[r²SCAN+U] monoclinic FeVO4·H2O [C2/c]: density = 3.20 g/cm³, energy above competing phases = 24 meV/atom; vs observed: Fe2(V2O8)(H2O)2 (schubnelite, P-1): density 3.28 g/cm³
[PBE] Ti2SbS [P63/mmc]: magnetic moment = 0.00 μB per atom
[HSE06] trigonal Zr2TiSe2S4 [P-3m1]: computed least direct gap = 0.79 eV
[HSE06] monoclinic Cs2NaTaTe4 [C2]: computed band gap = 2.12 eV
[PBE force theorem] cubic Fe3Ge [Pm-3m], transition: Curie: Curie-Weiss temperature by the force theorem = 1320 K, magnon bandwidth by the force theorem = 541 meV
[PBE] LuNi2 Laves phase [Fd-3m]: volume = 14.8 Å³ per atom; vs observed: volume 14.69 Å³/atom (diffraction)
[r2SCAN] cubic Fe8Ru3Ir5 [Pm-3m]: computed band gap = 0.00 eV
[r²SCAN+U] BeCrF5 [C2]: largest atomic moment = 2.40 μB, magnetisation = 0.00 T, lead of parallel spins over the best other order = -3 meV per magnetic atom